Bulk modulus: theory against experiment

Rb2AgCl3 (Pnma). Calculations give 21 GPa with r²SCAN+rVV10. Experiment gives 19.5 GPa (single crystal, 293 K, single-crystal X-ray diffraction in a diamond anvil cell).

C3N4 (I-42m). Calculations give 371 GPa with PBE. Measurements give 383 GPa (single crystal, single-crystal XRD on decompression).

cubic Laves phase DyMn2. Calculations give 56.5 GPa with r2SCAN. Experiment gives 63.2 GPa (C15) and 63 GPa (powder, energy-dispersive XRD in diamond anvil cell).

Mn2GeO4 (Pnma). Calculations give 121 GPa with r²SCAN+U and 122 GPa with r2SCAN. In the lab it is 123 GPa (olivine, powder, 300 K, high-pressure synchrotron x-ray diffraction).

tugtupite (Na4BeAlSi4O12Cl). Calculations give 61.8 GPa with r2SCAN. In the lab it is 62 GPa (tugtupite).

alpha-quartz-type FePO4 (P3121). Calculations give 26 GPa with r²SCAN+U and 25 GPa with r2SCAN. Measurements give 24.2 GPa (high-pressure neutron powder diffraction).

Fe3S (I-4). Calculations give 138 GPa with r2SCAN. In the lab it is 150 GPa (tetragonal, Cr3P type, 300 K, isothermal, K' fixed at 4, X-ray diffraction compression), 126 GPa (tetragonal, powder, 300 K, XRD in diamond anvil cell), 156 GPa (Cr3P type, 300 K, isothermal, fitted with K' = 3.8, NaCl B2 pressure scale, x-ray diffraction compression) and 170 GPa (tetragonal, Cr3P type, 300 K, isothermal, fitted with K' = 2.6, X-ray diffraction compression).

EuNiGe3 (I4mm). Calculations give 90.3 GPa with r2SCAN. In the lab it is 79 GPa (high-pressure XRD).

barytocalcite BaCa(CO3)2. Calculations give 67 GPa with r²SCAN+rVV10 and 63 GPa with r2SCAN. In the lab it is 57 GPa (barytocalcite, monoclinic, single crystal, 300 K, high-pressure single-crystal and powder XRD).

Nb2AlC MAX phase (P63/mmc). Calculations give 192 GPa with LDA, 174 GPa with PBE and 185 GPa with r2SCAN. In the lab it is 208 GPa (powder, synchrotron X-ray diffraction in diamond-anvil cell), 165 GPa (polycrystal, ultrasonic speeds of sound) and 209 GPa (diamond-anvil cell X-ray diffraction).

FeVO4-I. Calculations give 92 GPa with r²SCAN+U+rVV10 and 97 GPa with r²SCAN+U. In the lab it is 80 GPa (give or take 4, by x-ray diffraction under pressure, on a single crystal).

NZP-type RbTi2(PO4)3. Calculations give 133 GPa with PBE0, 132 GPa with HSE06 and 121 GPa with PBEsol. Measurements give 104 GPa (R-3c, single crystal, high-pressure single-crystal XRD).

α-ScO(OH). Calculations give 95.13 GPa with SevenNet-0 (machine-learned potential), 98.39 GPa with PBE and 107 GPa with r2SCAN. Experiment gives 101 GPa (powder, in situ X-ray diffraction to 4.12 GPa).

AgGaTe2 (I-42d). Calculations give 49.16 GPa with PBEsol, 44.6 GPa with HSE06 and 43.3 GPa with PBE. Measurements give 41.21 GPa (powder), 35.7 GPa (chalcopyrite) and 41.2 GPa (by x-ray diffraction under pressure, on a powder).

USb2 (P4/nmm). Calculations give 84.51 GPa with PBEsol and 76.41 GPa with MACE-MPA-0 (machine-learned potential). Experiment gives 68.7 GPa (tetragonal anti-Cu2Sb type, 300 K, powder X-ray diffraction in diamond anvil cell).

rhombohedral As2Te3. Calculations give 31 GPa with r²SCAN+D4 and 34 GPa with r²SCAN+rVV10. Experiment gives 37 GPa (295 K, synchrotron powder XRD in a diamond anvil cell).